PET-OMat-S (machine-learned potential) run on tetragonal HfRuNiSi2 (I-4m2, No. 119) finished: volume = 14.5 Å³ per atom
DFT (LDA) run on Mo2SeTe3 (P-3m1), P-3m1 order with 5% unlike pairs finished: volume = 23.5 Å³ per atom
DFT-PBEsol run on tetragonal Sr2ZrRuO6 (P4/mmm, No. 123) (remark: not the ground state) finished: volume = 13.1 Å³ per atom
SevenNet-0 (machine-learned potential) run on rhombohedral Sc2InGaSe6 (R3, No. 146) finished: volume = 24.7 Å³ per atom
PBE+D3(BJ) run on tetragonal CdTeMoO6 (P-42_1m, No. 113) finished: volume = 14.2 Å³ per atom; vs observed: volume 14.07 Å³/atom (293 K, diffraction)
optB86b-vdW run on monoclinic Zn2PbSn (Pm, No. 6), +1% biaxial strain in the (001) plane finished: volume = 22.7 Å³ per atom
PET-OMat-S (machine-learned potential) run on cubic double perovskite Sr2NiMoO6, -1% biaxial strain in the (001) plane finished: volume = 12.4 Å³ per atom; vs observed: unstrained Sr2NiMoO6 (I4/m): volume 12.16 Å³/atom (diffraction)
PET-MAD-S 1.6 (machine-learned potential) run on monoclinic LaScSi2O7 (C2, No. 5), -2% biaxial strain in the (001) plane finished: volume = 12.5 Å³ per atom
PET-OMAD-S (machine-learned potential) run on tetragonal Ti2PdZn (P4/mmm, No. 123), -2% biaxial strain in the (001) plane finished: volume = 15.0 Å³ per atom
SevenNet-l3i5 (machine-learned potential) run on hcp Pt (P6_3/mmc, No. 194) finished: volume = 15.8 Å³ per atom; vs observed: Pt (Fm-3m): volume 15.09 Å³/atom (diffraction)
PBE+D3 run on orthorhombic In2AlAs2Sb (Imm2, No. 44) finished: volume = 29.0 Å³ per atom
DFT-PBEsol run on GaAlAs2 (Pmn21) finished: volume = 22.8 Å³ per atom
DFT-PBEsol run on hexagonal Ge3Hf3N8 (P-6, No. 174) finished: volume = 14.5 Å³ per atom
PBE+U run on hexagonal Ba3BVO7 (P6_3mc, No. 186) finished: volume = 17.3 Å³ per atom
PET-OMAD-S (machine-learned potential) run on monoclinic ordered Al0.5Ga1.5O3 (Cm, No. 8) finished: volume = 10.2 Å³ per atom
DFT-PBEsol run on hexagonal CdAl3 (P-6m2, No. 187) finished: volume = 17.6 Å³ per atom